formula & symmetry & system & theory & calculated Eg^dir [eV] & experimental value \\
\hline
rhombohedral B₂NP & R3m, No. 160 & - & PBE & 1.358 & - \\
trigonal AlB₂P₃ & P3m1, No. 156 & (11-20) surface, 6.8 Å slab & HSEsol & 1.477 & - \\
rhombohedral GaAlSbAs & R3m, No. 160 & (11-20) surface, 6.3 Å slab & r2SCAN & 0.495 & - \\
LiNbO3-type lithium metatantalate & - & (11-20) surface, 5.1 Å slab & PBE & 3.922 & bulk LiTaO3 (R3c): smallest direct gap = 4.9 eV (298 K) \\
AlSb & F-43m & - & PBEsol+D3 & 1.610 & smallest direct gap = 2.22 eV (zincblende, 298 K, electroreflectance) \\
SnO2 & P3221 & (0001) surface, 10.6 Å film & PBE & 1.784 & bulk SnO2 (rutile, P42/mnm): band gap = 3.7 eV (0 K) \\
orthorhombic zirconium titanate (ZrTiO₄) & Pmn2₁, No. 31 & (100) surface, 3.9 Å slab & HSE06 & 5.912 & bulk ZrTiO4 (alloy, Pbcn): band gap = 3.65 eV (diffuse reflectance at room temperature) \\
trigonal Cd₂HgSeTe₂ & P3m1, No. 156 & (11-20) surface, 4.5 Å slab & LDA & 1.608 & - \\
monoclinic Ga₄TeSe₃ & P2/m, No. 10 & nanosheet, 1 monolayer & HSE06@PBE & 2.407 & - \\
4H-gallium monoselenide & - & - & HSE06@PBE & 1.698 & GaSe (P63mc): band gap = 3.5 eV (film, 1 layer, 77 K, scanning tunnelling spectroscopy) \\
rhombohedral BiSbS₃ & R3m, No. 160 & nanosheet, 2-layer slab & HSE06 & 1.072 & - \\
rhombohedral BiSbSeTe₂ & R3m, No. 160 & nanosheet, 3-layer slab & HSE06@PBE & 0.500 & - \\
zinc telluride (ZnTe) & - & (10-10)-oriented slab, about 7 Å thick, with selenium in place of the outermost tellurium & HSE06@PBE & 2.759 & - \\
2H-SiC & P63mc & (10-10) surface, 10.7 Å film, hydrogen-capped & HSE06 & 4.087 & bulk SiC (3C, F-43m): smallest direct gap = 6.0 eV (298 K) \\
Al3P2As & Imm2 & (100) surface, 3.9 Å film & HSE06 & 3.120 & - \\
InAl3AsBi3 & Cm & (010) surface, 11.1 Å film & HSE06 & 1.145 & - \\